First-principles data

3C-SiC (space group F-43m) by r²SCAN+rVV10 → shear modulus 203 GPa, Young's modulus 470 GPa [measured: shear modulus = 192 GPa (zinc blende (3C, beta), quoted earlier experiment), Young's modulus = 414 GPa (polycrystal, chemically vapor-deposited)]
BaSrCu4O4 (space group I-4m2), (103) surface by r2SCAN → surface energy 0.82 J/m2
Mg<sub>2</sub>Mn<sub>3</sub>O<sub>8</sub> (space group P4<sub>3</sub>32) by HSE06 (remark: the magnetic order is undecided) → magnetic moment 0.23 μB/atom
Si2AsH4 (space group R-3), (0001) surface by r2SCAN → ionization potential 6.35 eV